{"formula": "Mn2VSbTe5", "case": "2D form", "xc": "PBEsol", "DOS within ~0.2 eV of EF [states/eV per atom]": 0.642, "spin polarization P close to the Fermi level [%]": 55.11, "largest atomic spin magnetic moment [Bohr magnetons]": 4.047}
{"formula": "zinc chromite", "sg": "I41/amd", "case": "under biaxial strain of +0.75% in the (001) plane", "xc": "LDA", "calculated electronic band gap [eV]": 1.05}
{"formula": "InAlN2", "sg": "P3m1", "case": "uniaxial [0001] strain of +1.5%", "xc": "PBEsol", "average Poisson strain [%]": -0.367}
{"formula": "delafossite AgInO2", "sg": "R-3m", "case": "-3.6% biaxial strain in the (10-10) plane", "xc": "PBEsol", "unit cell dimension c [angstrom]": 18.14, "volumetric mass density [g/cc]": 7.502, "⟨dNN⟩ [angstrom]": 2.039, "min. In–1NN distance [angstrom]": 2.137, "maximum first-shell In–neighbour separation r_max [angstrom]": 2.188, "out-of-plane strain normal to (10-10) [%]": 3.672, "measured": "unstrained AgInO2 (R-3m): a = 3.277, c = 18.878 Å (diffraction)"}
{"formula": "Ti3PtSi4", "sg": "Pm", "case": "under biaxial strain of +0.8% in the (001) plane", "xc": "MACE-MPA-0 (machine-learned potential)", "volume [Å³/atom]": 14.7}
{"formula": "Ag5CuSn2", "sg": "Pmm2", "case": "under biaxial strain of -1% in the (100) plane", "xc": "PBE", "remark": "doubtful", "E_strain [meV per atom]": 0.977}
{"formula": "Sn4GeSi3", "sg": "R3m", "xc": "PET-OMat-S (machine-learned potential)", "bulk modulus K [GPa]": 46}
{"formula": "PbPtHfO4", "sg": "I4mm", "case": "in the PbPdHfO4 lattice", "xc": "rVV10", "remark": "doubtful", "calculated electronic band gap [eV]": 0.50}
{"formula": "Ga7CCl12", "sg": "R-3", "case": "at 8 GPa", "xc": "PBE", "lattice constant a [angstrom]": 12.26, "unit cell dimension c [angstrom]": 8.634, "volumetric mass density [g/cc]": 4.103, "⟨dNN⟩ [angstrom]": 2.350}
{"formula": "L12 ScAl3", "sg": "Pm-3m", "case": "at 12 GPa", "xc": "LDA", "DOS within ~0.2 eV of EF [states/eV per atom]": 0.290, "average band velocity magnitude at EF [10⁵ m/s]": 7.822}
{"formula": "YScBN3", "sg": "Imm2", "xc": "MACE-MPA-0 (machine-learned potential)", "softest optical mode frequency at q = 0 (negative if unstable) [1/cm]": -694.4}
{"formula": "rhombohedral lanthanum iron oxide", "sg": "R-3c", "case": "non-spin-polarized", "xc": "PBE", "volume [Å³/atom]": 11.4, "measured": "LaFeO3 (Pnma): volume = 12.11 Å³/atom (diffraction)"}
{"formula": "ScGa3N4", "sg": "Pm-3m", "case": "(110) in-plane biaxial strain of +1.5%, no out-of-plane cell relaxation", "xc": "GFN1-xTB (tight binding)", "softest optical mode frequency at q = 0 (negative if unstable) [1/cm]": 94.95}
{"formula": "Zr3HfO8", "sg": "Pmm2", "case": "-0.75% uniaxial strain along [100]", "xc": "PBEsol", "volume [Å³/atom]": 11.0}
{"formula": "WNbS3Te", "sg": "P3m1", "xc": "LDA", "remark": "doubtful: it includes the strain energy of another functional's geometry", "ΔEf [eV/atom]": -0.86}
{"formula": "InAl5As6", "sg": "Pmm2", "xc": "GW (G0W0@PBE)", "calculated electronic band gap [eV]": 1.75}
{"formula": "ditantalum pentoxide", "sg": "Cmmm", "case": "uniaxial [100] strain of +1.5%", "xc": "PBE", "remark": "without LO-TO splitting", "top zone-centre optical mode [1/cm]": 829}
{"formula": "Ti5CN4", "sg": "I4/m", "xc": "PET-OMat-S (machine-learned potential)", "volume [Å³/atom]": 9.7}
{"formula": "Ga4PAs3", "sg": "P3m1", "case": "3 GPa", "xc": "TASK", "reciprocal of the direction-averaged inverse hole effective mass [m_e]": 0.215}
{"formula": "Li2MnV3O8", "sg": "R3m", "xc": "PET-OMat-S (machine-learned potential)", "C44 [GPa]": 29.25, "Voigt-Reuss-Hill Poisson ratio ν_VRH": 0.365, "longitudinal sound velocity vl (polycrystalline) [km s⁻¹]": 6.425, "shear sound speed (polycrystalline) [km s⁻¹]": 2.959, "Debye temperature (elastic) [K]": 448.6}
{"formula": "ottemannite ditin trisulfide", "case": "strained +1.5% in shear between [010] and [001]", "xc": "HSE06", "calculated electronic band gap [eV]": 1.09, "measured": "unstrained Sn2S3 (Pnma): band gap = 1.1 eV (single crystal, XPS and inverse photoemission)"}
{"formula": "HfSi2O6", "sg": "C222", "case": "at 12 GPa", "xc": "SevenNet-0 (machine-learned potential)", "volume [Å³/atom]": 15.4}
{"formula": "Sr2NbZrO6", "sg": "P4/mmm", "xc": "LDA", "volume [Å³/atom]": 13.3}
{"formula": "Sb2AsPO10", "sg": "C2", "case": "+1.5% uniaxial deformation along [001], cell otherwise fixed", "xc": "PBE", "⟨dNN⟩ [angstrom]": 1.728, "min. As–1NN distance [angstrom]": 1.709, "maximum first-shell As–neighbour separation r_max [angstrom]": 1.722}